{"formula": "Ni3Cu3Sn2", "sg": "P-6m2", "case": "Co substituting for Cu, 16.7% Co", "xc": "PBEsol", "length of lattice vector a [Å]": 5.304, "c-axis lattice parameter [Å]": 4.233, "mean distance between the dopant and its 12 nearest neighbours [Å]": 2.624, "ΔV/V (per-atom volumes) [%]": -1.164}
{"formula": "LiAg3O2", "sg": "Ibam", "case": "Cd substituting for Li, 1 in 4", "xc": "PBEsol", "length of lattice vector a [Å]": 5.989, "unit-cell edge length b [Å]": 10.01, "c-axis lattice parameter [Å]": 5.735, "mean distance between the dopant and its 4 nearest neighbours [Å]": 2.252, "ΔV/V (per-atom volumes) [%]": 5.032}
{"formula": "cesium calcium bromide (CsCaBr₃)", "sg": "P6₃/mmc", "xc": "r2SCAN", "length of lattice vector a [Å]": 7.847, "c-axis lattice parameter [Å]": 7.120, "mass density [g/cm3]": 3.609, "mean nearest-neighbour distance [Å]": 3.088, "minimum interatomic distance [Å]": 2.880, "measured": "CsCaBr3 (Pm-3m): density 3.72 g/cm³ (Eu2+-doped)"}
{"formula": "potassium sodium titanium fluoride (KNaTiF₆)", "sg": "F4̄3m", "case": "Ba_K, sublattice concentration 1/4", "xc": "PBE", "length of lattice vector a [Å]": 8.427, "mean distance between the dopant and its 12 nearest neighbours [Å]": 2.885, "ΔV/V (per-atom volumes) [%]": 0.413}
{"formula": "SbPO₅", "sg": "C2/c", "case": "Cl_O (site 3 of 3), sublattice concentration 1/20", "xc": "LDA", "length of lattice vector a [Å]": 6.776, "unit-cell edge length b [Å]": 8.408, "c-axis lattice parameter [Å]": 7.123, "average nearest-neighbor distance at the doped site [Å]": 2.019, "ΔV/V (per-atom volumes) [%]": 6.349}
{"formula": "Al₂In₄N₅P", "sg": "Cm", "xc": "PBEsol", "length of lattice vector a [Å]": 18.30, "unit-cell edge length b [Å]": 3.412, "c-axis lattice parameter [Å]": 5.777}
{"formula": "ThB₂C", "sg": "R3̄m", "case": "N_B, sublattice concentration 1/12", "xc": "r2SCAN", "length of lattice vector a [Å]": 6.612, "c-axis lattice parameter [Å]": 11.64, "average nearest-neighbor distance at the doped site [Å]": 1.464, "ΔV/V (per-atom volumes) [%]": -1.259}
{"formula": "tantalum ruthenium nitride (TaRuN)", "sg": "P4/nmm", "case": "C_N, sublattice concentration 1/8", "xc": "PBE", "length of lattice vector a [Å]": 3.035, "c-axis lattice parameter [Å]": 7.931, "mean distance between the dopant and its 6 nearest neighbours [Å]": 2.146, "ΔV/V (per-atom volumes) [%]": 0.134}
{"formula": "PdFeAs₂Se₂", "sg": "P2₁", "xc": "PBEsol", "length of lattice vector a [Å]": 5.846, "unit-cell edge length b [Å]": 5.842, "c-axis lattice parameter [Å]": 5.863, "mass density [g/cm3]": 7.796, "mean nearest-neighbour distance [Å]": 2.353, "lattice angle β of the conventional cell [°]": 90.55}
{"formula": "palladium lead germanide (Pd₂PbGe)", "sg": "Pmn2₁", "xc": "LDA", "length of lattice vector a [Å]": 3.538, "unit-cell edge length b [Å]": 6.419, "c-axis lattice parameter [Å]": 6.272, "mass density [g/cm3]": 11.49, "mean nearest-neighbour distance [Å]": 2.566, "average distance from Pb to its 8 nearest neighbors [Å]": 2.922}
{"formula": "intermetallic Zr₂Ga", "sg": "I4/mcm", "xc": "PBEsol", "length of lattice vector a [Å]": 6.623, "c-axis lattice parameter [Å]": 5.399, "measured": "a = 6.712, c = 5.443 Å (CuAl2 type)"}
{"formula": "ZnHgSeTe", "sg": "R3m", "case": "Au_Hg, dopant: Au, 14.3%", "xc": "LDA", "length of lattice vector a [Å]": 4.202, "c-axis lattice parameter [Å]": 21.24, "mean distance between the dopant and its 4 nearest neighbours [Å]": 2.616, "ΔV/V (per-atom volumes) [%]": -1.583}
{"formula": "lithium zirconium iridium boride (Li₃Zr₂Ir₃B)", "sg": "R3m", "case": "S_B, sublattice concentration 1/4", "xc": "PBEsol", "length of lattice vector a [Å]": 5.697, "c-axis lattice parameter [Å]": 13.39, "mean distance between the dopant and its 6 nearest neighbours [Å]": 2.254, "ΔV/V (per-atom volumes) [%]": 1.393}
{"formula": "CdHgSeTe", "sg": "R3m", "xc": "PBE", "length of lattice vector a [Å]": 4.544, "c-axis lattice parameter [Å]": 22.24, "mass density [g/cm3]": 6.509, "mean nearest-neighbour distance [Å]": 2.749, "minimum interatomic distance [Å]": 2.715}
{"formula": "Zr₂CN", "sg": "R3̄m", "xc": "PBEsol", "length of lattice vector a [Å]": 3.263, "c-axis lattice parameter [Å]": 16.01}
{"formula": "SiO₂", "sg": "P6₃22", "xc": "PBE", "length of lattice vector a [Å]": 5.110, "c-axis lattice parameter [Å]": 8.629, "measured": "a = 5.01 Å (β-tridymite (intermediate))"}
{"formula": "Al5P3As2", "sg": "I-4m2", "xc": "r2SCAN", "length of lattice vector a [Å]": 3.932, "c-axis lattice parameter [Å]": 27.76}
{"formula": "ordered Zr₀.₅Ti₀.₅Cl₃", "sg": "P3̄1m", "case": "Se_Cl, dopant: Se, 16.7%", "xc": "PBE+D3(BJ)", "length of lattice vector a [Å]": 6.304, "c-axis lattice parameter [Å]": 6.016, "mean distance between the dopant and its 2 nearest neighbours [Å]": 2.490, "ΔV/V (per-atom volumes) [%]": 2.791}
{"formula": "LuAl3", "sg": "P63/mmc", "case": "Zn substituting for Al, 1 in 18", "xc": "r2SCAN", "length of lattice vector a [Å]": 6.079, "c-axis lattice parameter [Å]": 4.585, "mean distance between the dopant and its 12 nearest neighbours [Å]": 2.942, "ΔV/V (per-atom volumes) [%]": -0.322}
{"formula": "titanium tin selenide (TiSn₂Se₆)", "case": "Al_Sn in a sheet, sublattice concentration 1/6", "xc": "PBE", "length of lattice vector a [Å]": 3.704, "unit-cell edge length b [Å]": 19.67, "z_max − z_min of the atomic positions [Å]": 3.245, "mean distance between the dopant and its 6 nearest neighbours [Å]": 2.603, "per-atom area change ΔA/A_0 [%]": -2.122}
{"formula": "Ti4Al2CN", "sg": "P-3m1", "xc": "PBEsol", "length of lattice vector a [Å]": 3.004, "c-axis lattice parameter [Å]": 13.55, "mass density [g/cm3]": 4.256, "mean nearest-neighbour distance [Å]": 2.263, "minimum interatomic distance [Å]": 2.069, "measured": "Ti2AlC0.5N0.5 (alloy, hexagonal, P63/mmc): density 4.2 g/cm³ (polycrystal, experimental density)"}
{"formula": "titanium cadmium aluminum carbide (Ti₄CdAlC₂)", "sg": "P6̄m2", "xc": "PBEsol", "length of lattice vector a [Å]": 3.050, "c-axis lattice parameter [Å]": 14.00}
{"formula": "AgInSe2", "sg": "P4/nmm", "xc": "PBEsol", "length of lattice vector a [Å]": 3.914, "c-axis lattice parameter [Å]": 11.44}
{"formula": "SbSBr", "sg": "Pnma", "xc": "PBE+D3(BJ)", "length of lattice vector a [Å]": 8.180, "unit-cell edge length b [Å]": 3.930, "c-axis lattice parameter [Å]": 9.724, "measured": "a = 8.178, b = 3.934, c = 9.7 Å (diffraction, on the paper's own axes)"}
{"formula": "scandium aluminum oxide (ScAl₃O₆)", "sg": "R3", "xc": "PBEsol", "length of lattice vector a [Å]": 4.921, "c-axis lattice parameter [Å]": 13.22}
{"formula": "GaAl5Sb6", "sg": "Pm", "xc": "PBEsol", "length of lattice vector a [Å]": 7.539, "unit-cell edge length b [Å]": 4.361, "c-axis lattice parameter [Å]": 10.66, "mass density [g/cm3]": 4.429, "mean nearest-neighbour distance [Å]": 2.663, "lattice angle β of the conventional cell [°]": 90.06}
{"formula": "CdSnAs2", "sg": "R-3m", "case": "In substituting for Sn, 1 in 7", "xc": "PBEsol", "length of lattice vector a [Å]": 3.979, "c-axis lattice parameter [Å]": 19.52, "mean distance between the dopant and its 6 nearest neighbours [Å]": 2.819, "ΔV/V (per-atom volumes) [%]": -0.170}
{"formula": "Cs2NaScI6", "sg": "Fm-3m", "xc": "PBEsol", "length of lattice vector a [Å]": 11.85, "mass density [g/cm3]": 4.367, "mean nearest-neighbour distance [Å]": 3.142, "minimum interatomic distance [Å]": 2.851, "measured": "a = 11.917 Å (single crystal, 298 K, single-crystal X-ray diffraction)"}
{"formula": "zirconium tantalum carbide (ZrTa₂C₃)", "sg": "P2₁/m", "xc": "PBEsol", "length of lattice vector a [Å]": 5.531, "unit-cell edge length b [Å]": 3.185, "c-axis lattice parameter [Å]": 7.803, "mass density [g/cm3]": 11.82, "mean nearest-neighbour distance [Å]": 2.233, "lattice angle β of the conventional cell [°]": 90.12}
{"formula": "hafnium tantalum carbide (HfTa₂C₃)", "sg": "C2/m", "xc": "r2SCAN", "length of lattice vector a [Å]": 5.529, "unit-cell edge length b [Å]": 9.574, "c-axis lattice parameter [Å]": 3.191}
{"formula": "HfTi3O8", "sg": "P2/m", "xc": "PBEsol", "length of lattice vector a [Å]": 4.639, "unit-cell edge length b [Å]": 3.019, "c-axis lattice parameter [Å]": 9.286, "lattice angle β of the conventional cell [°]": 90.12}
{"formula": "gallium antimonide (GaSb)", "case": "Si_Ga, dopant: Si, 25%", "xc": "PBE", "length of lattice vector a [Å]": 6.228, "mean distance between the dopant and its 4 nearest neighbours [Å]": 2.683, "ΔV/V (per-atom volumes) [%]": 0.614}